Calculated properties

r2SCAN, harmonic gives tetragonal Mg₂HgZn₂Se₅ in I4̄m2 (element: Hg) a lowest optical phonon at Γ (negative if imaginary) by r2SCAN of 22 cm⁻¹, a highest phonon at Γ without the LO shift by r2SCAN of 336 cm⁻¹, a lowest phonon among the waves that double the cell (negative if imaginary) by r2SCAN of 15 cm⁻¹, a most imaginary phonon (negative, or 0 if there is none) by r2SCAN of 0 cm⁻¹, a top of the phonon spectrum by r2SCAN of 336 cm⁻¹ and a mean phonon frequency by r2SCAN of 157 cm⁻¹.
r2SCAN, harmonic gives CaCu2Al3 in P6/mmm a lowest optical phonon at Γ (negative if imaginary) by r2SCAN of 116 cm⁻¹, a highest phonon at Γ without the LO shift by r2SCAN of 424 cm⁻¹, a lowest phonon among the waves that double the cell (negative if imaginary) by r2SCAN of 57 cm⁻¹, a most imaginary phonon (negative, or 0 if there is none) by r2SCAN of 0 cm⁻¹, a top of the phonon spectrum by r2SCAN of 443 cm⁻¹ and a mean phonon frequency by r2SCAN of 204 cm⁻¹.
r2SCAN, harmonic gives orthorhombic gallium vanadate in Cmcm (element: Ga) a lowest optical phonon at Γ (negative if imaginary) by r2SCAN of 158 cm⁻¹, a highest phonon at Γ without the LO shift by r2SCAN of 963 cm⁻¹, a lowest phonon among the waves that double the cell (negative if imaginary) by r2SCAN of 90 cm⁻¹, a most imaginary phonon (negative, or 0 if there is none) by r2SCAN of 0 cm⁻¹, a top of the phonon spectrum by r2SCAN of 1032 cm⁻¹ and a mean phonon frequency by r2SCAN of 418 cm⁻¹.
r2SCAN, harmonic predicts that tetragonal Ca₅Ni₂Sb in I4/mcm has a lowest optical phonon at Γ (negative if imaginary) by r2SCAN of 74 cm⁻¹, a highest phonon at Γ without the LO shift by r2SCAN of 241 cm⁻¹, a lowest phonon among the waves that double the cell (negative if imaginary) by r2SCAN of 39 cm⁻¹, a most imaginary phonon (negative, or 0 if there is none) by r2SCAN of 0 cm⁻¹, a top of the phonon spectrum by r2SCAN of 241 cm⁻¹ and a mean phonon frequency by r2SCAN of 133 cm⁻¹.
r2SCAN, harmonic predicts that monoclinic Ni₃RhSi₄ in Pm has a lowest optical phonon at Γ (negative if imaginary) by r2SCAN of 145 cm⁻¹, a highest phonon at Γ without the LO shift by r2SCAN of 435 cm⁻¹, a lowest phonon among the waves that double the cell (negative if imaginary) by r2SCAN of 17 cm⁻¹, a most imaginary phonon (negative, or 0 if there is none) by r2SCAN of 0 cm⁻¹, a top of the phonon spectrum by r2SCAN of 435 cm⁻¹ and a mean phonon frequency by r2SCAN of 254 cm⁻¹.
r2SCAN+rVV10, harmonic predicts that orthorhombic Si₂Te in Pmmn has a lowest optical phonon at Γ (negative if imaginary) by r2SCAN of -35 cm⁻¹, a highest phonon at Γ without the LO shift by r2SCAN of 499 cm⁻¹, a lowest phonon among the waves that double the cell (negative if imaginary) by r2SCAN of -46 cm⁻¹, a most imaginary phonon (negative, or 0 if there is none) by r2SCAN of -46 cm⁻¹ and a top of the phonon spectrum by r2SCAN of 504 cm⁻¹.
r2SCAN+rVV10, harmonic gives tetragonal ordered Mg₀.₂Cd₀.₈Te in I4̄ (element: Te) a lowest optical phonon at Γ (negative if imaginary) by r2SCAN of 40 cm⁻¹, a highest phonon at Γ without the LO shift by r2SCAN of 249 cm⁻¹, a lowest phonon among the waves that double the cell (negative if imaginary) by r2SCAN of 27 cm⁻¹, a most imaginary phonon (negative, or 0 if there is none) by r2SCAN of 0 cm⁻¹, a top of the phonon spectrum by r2SCAN of 258 cm⁻¹ and a mean phonon frequency by r2SCAN of 113 cm⁻¹.
r2SCAN, harmonic predicts that monoclinic NaGaGe₂O₆ in C2/c has a lowest optical phonon at Γ (negative if imaginary) by r2SCAN of 92 cm⁻¹, a highest phonon at Γ without the LO shift by r2SCAN of 930 cm⁻¹, a lowest phonon among the waves that double the cell (negative if imaginary) by r2SCAN of 55 cm⁻¹, a most imaginary phonon (negative, or 0 if there is none) by r2SCAN of 0 cm⁻¹, a top of the phonon spectrum by r2SCAN of 952 cm⁻¹ and a mean phonon frequency by r2SCAN of 390 cm⁻¹.
r2SCAN, harmonic predicts that K3AlO3 in C2/m has a lowest optical phonon at Γ (negative if imaginary) by r2SCAN of 67 cm⁻¹, a highest phonon at Γ without the LO shift by r2SCAN of 760 cm⁻¹, a lowest phonon among the waves that double the cell (negative if imaginary) by r2SCAN of -14 cm⁻¹ and a top of the phonon spectrum by r2SCAN of 810 cm⁻¹.
r2SCAN+rVV10, harmonic predicts that rhombohedral NaBiSe₂ in R3̄m has a lowest optical phonon at Γ (negative if imaginary) by r2SCAN of 70 cm⁻¹, a highest phonon at Γ without the LO shift by r2SCAN of 173 cm⁻¹, a lowest phonon among the waves that double the cell (negative if imaginary) by r2SCAN of 32 cm⁻¹, a most imaginary phonon (negative, or 0 if there is none) by r2SCAN of 0 cm⁻¹, a top of the phonon spectrum by r2SCAN of 206 cm⁻¹ and a mean phonon frequency by r2SCAN of 113 cm⁻¹.
r2SCAN, harmonic gives trigonal Sr₂Cd₆In in P3̄m1 (element: Sr) a lowest optical phonon at Γ (negative if imaginary) by r2SCAN of 53 cm⁻¹, a highest phonon at Γ without the LO shift by r2SCAN of 137 cm⁻¹, a lowest phonon among the waves that double the cell (negative if imaginary) by r2SCAN of 7 cm⁻¹ and a top of the phonon spectrum by r2SCAN of 141 cm⁻¹.
r2SCAN+rVV10, harmonic gives 4H-tin disulfide in P6₃mc (element: Sn) a lowest optical phonon at Γ (negative if imaginary) by r2SCAN of 27 cm⁻¹, a highest phonon at Γ without the LO shift by r2SCAN of 362 cm⁻¹, a lowest phonon among the waves that double the cell (negative if imaginary) by r2SCAN of 19 cm⁻¹, a most imaginary phonon (negative, or 0 if there is none) by r2SCAN of 0 cm⁻¹, a top of the phonon spectrum by r2SCAN of 362 cm⁻¹ and a mean phonon frequency by r2SCAN of 212 cm⁻¹. When SnS2 (P-3m1) is measured, the highest zone-centre phonon is 339 cm⁻¹ (single crystal, room-temperature far-infrared reflectivity).